DFT results

Crystal  Symmetry  System  measured  Theory  Result
Li6Sn2O7  C2/c  -  -  r2SCAN  cell volume per atom 10.0 Å³/atom
lithium arsenide (LiAs)  P21/c  -  -  r2SCAN  shear elastic modulus 20 GPa; E 49 GPa
La2NiCoO6  P21/c  -  -  HSE06  calculated lowest direct bandgap 2.38 eV; density 7.17 g/cm3
MnNi2 intermetallic  Cmmm  -  -  r2SCAN  self-consistent r2SCAN anisotropy field 0.4 T; κ (magnetic hardness, r2SCAN, self-consistent) 0.33; theoretical maximum BH product from self-consistent r2SCAN calculations 366 kJ/m³; r2SCAN saturation magnetization μ_0M_s 1.65 T
TaMnCo4 intermetallic  F-43m  -  -  r2SCAN+DMFT at 600 K with a fixed double counting, paramagnetic  paramagnetic DMFT band gap 0.0 eV; instantaneous local moment (DFT+DMFT) 3.622 μB; long-time local moment from DMFT 3.43 μB
BaYTl2  Amm2  no spin  -  r2SCAN  cell volume per atom 35.2 Å³/atom
MnAu7 intermetallic  I4/mmm  -  -  r2SCAN  cell volume per atom 17.3 Å³/atom
SnTl2As2Se6  P-3  -  -  r2SCAN+rVV10  incompressibility 33 GPa
CF4  C2/c  -  -  r2SCAN+D4  magnetic moment 0.00 μ_B/atom
silver zinc gallium sulfide (AgZn3GaS5)  C2221  -  -  r2SCAN+rVV10  incompressibility 78 GPa
barium scandium fluoride (BaSc2F8)  C2  (100) facet  -  r2SCAN  specific surface energy 0.64 J/m²
Au  Fm-3m  (110) surface  work function 5.2 eV (fcc, single crystal, (110) face)  r2SCAN  E_vac − EF 5.01 eV
NbNiRh2 intermetallic  R-3m  double counting: fixed, kelvin: 600  -  PBEsol+DMFT at 600 K with a fixed double counting, paramagnetic  paramagnetic DMFT band gap 0.0 eV; m*/m_DFT from DMFT 1.37; Sommerfeld parameter γ per f.u. in dynamical mean-field theory (DMFT) 9.4 mJ/(mol K²); largest long-time local moment (z component, paramagnetic DMFT) 0.20 μB; largest instantaneous local magnetic moment along one axis from DMFT 1.72 μB
TaGa3Ba3Si2O14  P321  -  -  r2SCAN  incompressibility 101 GPa
Fe2Zn2OTe3  P-4m2  -  -  HSE06  calculated lowest direct bandgap 1.61 eV; calculated electronic band gap Eg with SOC included 1.36 eV
scandium vanadium oxide (ScV3O9)  C2/c  -  -  r2SCAN+U  formation energy -2.65 eV per atom
orthorhombic SiP (001)  Cmc21  -  -  r2SCAN+rVV10  specific surface energy 0.14 J/m²
CaRa3N2F2  Cm  -  -  r2SCAN  density 7.26 g/cm3; energy above the convex hull of competing phases 67 meV per atom; crystal binding energy relative to isolated atoms 4.06 eV per atom
MnLi2SiO4  Pmn21  -  -  r2SCAN+U  incompressibility 95 GPa
strontium lanthanum scandium oxide (SrLa2Sc2O7)  P42/mnm  -  -  HSE06  calculated lowest direct bandgap 5.46 eV; density 5.54 g/cm3; energy above the convex hull of competing phases 8 meV per atom
cobalt aluminum silicide (Co3Al3Si4)  Im-3m  -  -  r2SCAN  incompressibility 160 GPa
HgAg2SiTe4  I-42m  -  -  r2SCAN  formation energy -0.14 eV per atom
C18S2F10 (110)  P-1  -  -  r2SCAN+D4  specific surface energy 0.08 J/m²
Ni2FeAl  Fm-3m  -  -  r2SCAN  density 7.17 g/cm3; energy above the convex hull of competing phases 48 meV per atom; crystal binding energy relative to isolated atoms 4.74 eV per atom; density of states at the Fermi level 0.96 per eV per atom
palladium selenide (PdSe)  P42/mbc  (101) facet  -  r2SCAN  specific surface energy 0.76 J/m²
copper hafnium selenide (Cu3HfSe4)  P-43m  -  -  r2SCAN  average potential for lithium uptake down to 0.05 V 1.53 V; lithium storage capacity with a lower cutoff voltage of 0.05 V 313 mAh/g; relative volume change upon reaction with lithium down to 0.05 V 47 %
Th2N2Te  I4/mmm  -  density 9.44 g/cm³ (U2N2Sb type, X-ray density, X-ray diffraction)  r2SCAN  density 9.28 g/cm3; energy above the convex hull of competing phases -368 meV per atom; crystal binding energy relative to isolated atoms 6.83 eV per atom
BaNaBS3  C2/m  -  -  G0W0 with spin-orbit coupling  calculated E_gap 4.09 eV
proustite (Ag3AsS3)  -  -  smallest direct gap 2.17 eV (optical absorption), density 5.63 g/cm³ (proustite, single crystal)  HSE06  calculated lowest direct bandgap 2.59 eV; density 5.17 g/cm3; energy above the convex hull of competing phases 9 meV per atom
Cu2ZnSnTeSe3  Cm  -  -  HSEsol  formation energy -0.46 eV per atom
MnCoCuGe2  Pmma  -  -  PBEsol+DMFT at 600 K with a fixed double counting, paramagnetic  paramagnetic DMFT band gap 0.0 eV; m*/m_DFT from DMFT 3.26; Sommerfeld parameter γ per f.u. in dynamical mean-field theory (DMFT) 31.1 mJ/(mol K²); instantaneous local moment (DFT+DMFT) 2.638 μB; long-time local moment from DMFT 1.94 μB
lead sulfide (PbS)  Pm-3m  -  PbS (Fm-3m): formation enthalpy -100 kJ/mol, or -0.518 eV/atom (298 K)  r2SCAN  formation energy -0.41 eV per atom